1. C11H15NO4 (P21): r2SCAN+rVV10 VB1–VB2 splitting 0.00 eV
2. Al3Nb12W (Pmmm): r²SCAN EFG tensor eigenvalue Vzz for W -3.17 ×10²¹ V/m², ηQ(W) 0.87
3. CaLiMgN3Si (C2/m): r²SCAN hole effective mass at 41° from the normal to the ab plane 0.59 m₀, hole effective mass along b 1.3 m₀, effective mass of holes at 41° to the a-axis 6.5 m₀
4. LaGaBr4 (C2/m): r2SCAN+rVV10 cell volume per atom 35.3 A^3/atom
5. CsLiO4W (Cc): r²SCAN magnitude of CQ(Li) 0.019 MHz, position of the highest-frequency peak in the lithium NQR spectrum 0.010 MHz, EFG tensor eigenvalue Vzz for W -1.46 ×10²¹ V/m², ηQ(W) 0.79
6. Mn3GeS7 (P1): HSE06 theoretical bandgap 0.95 eV
7. IrAu2Zn8 (Immm), 193Ir Mössbauer spectrum: r²SCAN isomer shift (IS) at the Ir site relative to Ir metal -0.61 mm/s
8. GeSnSr2Te5 (Cmc21): r2SCAN+rVV10 average Bader volume of Sr 20.7 Å^3, average Bader volume of Sn 24.4 Å^3, average Bader volume of Ge 20.6 Å^3, average Bader volume of Te 42.5 Å^3
9. CaIr4La8 (C2/m): r²SCAN density of states at the Fermi level 0.78 per eV per atom
10. Sc5Sn3 (P63/mcm): r²SCAN density of states at the Fermi level 0.62 per eV per atom
11. Cr2Se4Zr (C2/m): r²SCAN d ln M/d ln V 0.39, B 69.0 GPa
12. AgMg2O6W (P21/c): r²SCAN electron mass 4° off the a-axis 1.4 m₀, electron effective mass along [010] 2.3 m₀, electron effective mass at 4° from c* 17 m₀
13. Ge3PbS4 (Pm): r2SCAN+rVV10 nearest-neighbour bond length d(Ge–S) 2.37 Å, nearest-neighbour bond length d(Pb–S) 2.75 Å
14. IrRh2W (Amm2): r²SCAN theoretical bandgap 0.00 eV
15. Au2BrCs6I2 (C2/m): r2SCAN+rVV10 magnetization M 0.09 μB per atom
16. Ag2LaO4 (I41/a): r²SCAN conduction-band effective mass 3.00 m₀
17. Ra3U2N6 (I4/mmm): r²SCAN cell volume per atom 20.0 A^3/atom
18. Se8SnZr4 (R-3m): r2SCAN+rVV10 average Bader volume of Zr 13.8 Å^3, average Bader volume of Sn 21.4 Å^3, average Bader volume of Se 33.0 Å^3
19. AcBiRb2Se4 (P2/m): r2SCAN+rVV10 nearest-neighbour bond length d(Bi–Se) 2.99 Å, nearest-neighbour bond length d(Ac–Se) 3.09 Å, nearest-neighbour bond length d(Rb–Se) 3.40 Å
20. CaLa2O6Sn (R-3): HSE06 theoretical bandgap 5.79 eV
21. Nb5Ru4Ta (C2/m): r²SCAN elastic constant C11 360 GPa, elastic constant C12 182 GPa, elastic constant C13 183 GPa, elastic constant C22 348 GPa, elastic constant C23 192 GPa, elastic constant C33 339 GPa
22. InSn2Te4 (I-42d): r2SCAN+rVV10 number of electrons in occupied 5s states per In atom 1.2, band center ε_5s − EF of occupied In states -5.90 eV, number of electrons in occupied 5p states per In atom 1.7, number of electrons in occupied 5s states per Sn atom 1.7, band center ε_5s − EF of occupied Sn states -6.38 eV, number of electrons in occupied 5p states per Sn atom 2.1
23. BiCs3O9Pa2 (P-3m1): r2SCAN shifted to the HSE06 gap theoretical E_onset − Eg 0.16 eV, direct optical absorption onset E_onset at 10 μm⁻¹ 2.85 eV, coefficient of direct absorption for 589 nm light 0.00 per μm, photovoltaic efficiency limit of a 0.5 μm film from direct optical transitions 7.6 %
24. CoTiTe2 (Cmce): r2SCAN+rVV10 plasma energy 1.30 eV, rms electron group velocity at EF 2.62 ×10⁵ m/s, resistivity–mean free path product (ρλ) 88.6 ×10⁻¹⁶ Ω m², minimum plasma frequency 0.55 eV, largest principal plasma frequency 1.71 eV, resistivity scaling figure of merit ρλ for the best axis 51.8 ×10⁻¹⁶ Ω m²
25. CsF6NbRb (P-31c): r²SCAN niobium site moment 0.48 μ_B
26. NaSr2InBr6 (R3): r2SCAN+rVV10 effective hole mass parallel to the ab plane 8.1 m₀, hole effective mass along c 2.9 m₀
27. RbSr2RuO5 (Immm): r²SCAN average partial charge on rubidium by Bader partitioning 0.83 e, average partial charge on strontium by Bader partitioning 1.58 e, average partial charge on ruthenium by Bader partitioning 2.08 e, average partial charge on oxygen by Bader partitioning -1.21 e
28. Cu2Lu2O2SSe (P4mm): r²SCAN magnitude of CQ(O) 0.665 MHz, position of the highest-frequency peak in the oxygen NQR spectrum 0.197 MHz, EFG tensor eigenvalue Vzz for Se 6.60 ×10²¹ V/m², ηQ(Se) 0.00, EFG tensor eigenvalue Vzz for S -1.37 ×10²¹ V/m², ηQ(S) 0.00
29. Mg2O6TaV (P21/m): r2SCAN+U cell volume per atom 10.3 A^3/atom
30. AgCaMg2 (P4/nmm): r²SCAN cell volume per atom 25.1 A^3/atom
31. Co2SnZn (Fm-3m): r²SCAN electronic density of states N(EF) with SO coupling 0.40 per eV per atom
32. I4Sn (P-43m): r2SCAN+rVV10 cell volume per atom 45.0 A^3/atom; vs expt.: I4Sn (Pa-3): volume = 46.07 Å³/atom (diffraction)